SrCuAgGeS3Se (P1) was studied in HISS (remark: doubtful: this method may have relaxed the cell to another structure than the given one), where its electron band mass equals 0.23 m_e. B3P2Sb (P3m1) was studied in r2SCAN, where its lattice parameter along the a axis equals 3.387 Å, its lattice parameter c equals 16.63 Å, its mass density equals 4.347 g/cc and its mean NN distance equals 2.010 Å. Ga2Al4P3As3 (P3m1) was studied in PET-OMAD-S (machine-learned potential), where its ΔEf equals -0.43 eV/atom. Within PBEsol, FeZn2Cu (P4/mmm) (remark: without LO-TO splitting) is found to have an ω_max(Γ) of 264 cm^-1. Hf5S (C2/m) was studied in HSE06, where its ΔEf equals -0.28 eV/atom. Within PBEsol, SrCaTi2O6 (Imm2) is found to have a mean electronic dielectric constant ε∞ of 6.223 and a n_avg (long-wavelength limit, mean over directions) of 2.495. Within r2SCAN, Sc2ZrN3 (I4/mmm) is found to have a density of states within about 0.2 eV of the Fermi energy of 0.176 states/eV per atom. Within MACE-MPA-0+D3(BJ) (machine-learned potential), NaFeO6Br (P312) (remark: doubtful: it relaxed to a cell whose proportions differ from the given one's by over 8%; without LO-TO splitting) is found to have an ω_max(Γ) of 608 cm^-1. Within SOGGA, EuAgSeF (P4/nmm) (+3% uniaxial strain along [110]) is found to have a magnetization M of 1.74 μB/atom. Within PBEsol, Ca5MgLa4 (P2/m) is found to have a density of states within about 0.4 eV of the Fermi energy of 1.321 states/eV per atom and a highest zone-center phonon frequency of the computed cell of 190.1 cm^-1. Within PBEsol, AgCuO2 (Pmmm) is found to have a ΔEf of -0.39 eV/atom. Within r2SCAN, Y3ScS4 (Pm-3m) is found to have a K0 of 101 GPa. Within HSE06, Hf3ZnCd2Ga6 (C2/m) is found to have a computed bandgap of 0.00 eV. Hf3NbCN3 (P4/mmm) was studied in MACE-MPA-0 (machine-learned potential), where its stiffness matrix element C44 equals 114.2 GPa, its Hill-averaged Poisson ratio equals 0.286, its longitudinal wave velocity of the polycrystalline aggregate equals 6.299 km s⁻¹, its polycrystalline shear wave velocity equals 3.450 km s⁻¹ and its Debye characteristic temperature from elastic data equals 505.6 K. Within LAK, bcc elemental tantalum is found to have a cell volume per atom of 19.0 Å3/atom. When it is measured, the volume is 18.06 Å³/atom (diffraction). Within r2SCAN, InAlSb2 (P-4m2) is found to have a lattice parameter along the a axis of 4.501 Å, a lattice parameter c of 6.361 Å, a mass density of 4.965 g/cc, a mean NN distance of 2.726 Å, a smallest first-neighbour distance of antimony of 2.695 Å and a longest Sb–neighbour distance in the first coordination sphere of 2.819 Å. K2BaSrSb2 (P-4m2) was studied in LDA, where its ΔEf equals -0.78 eV/atom. Within LDA, Cd4SbAsI2 (I-4) is found to have a ΔEf of -0.33 eV/atom. Within OFR2, PdAuAgIn (P4_2/mmc) is found to have a ΔEf of -0.28 eV/atom. Zr2RuSi2 (Immm) (-0.5% uniaxial strain along [001]) was studied in r2SCAN, where its cell volume per atom equals 16.7 Å3/atom. Within SCAN, Ta2SiB (P6_3/mmc) (on the lattice of Ta2GaB) is found to have a density of states within about 0.2 eV of the Fermi energy of 0.307 states/eV per atom. Within PBEsol+D3, barium tin tetrafluoride (BaSnF4) (Amm2) is found to have a polycrystalline shear wave velocity of 1.950 km s⁻¹ and a Debye characteristic temperature from elastic data of 248.3 K. Within PBEsol, Cd2HgSSe2 (P1) is found to have a cell volume per atom of 27.2 Å3/atom. TaPd6In (P4/mmm) was studied in HISS, where its computed bandgap equals 0.00 eV.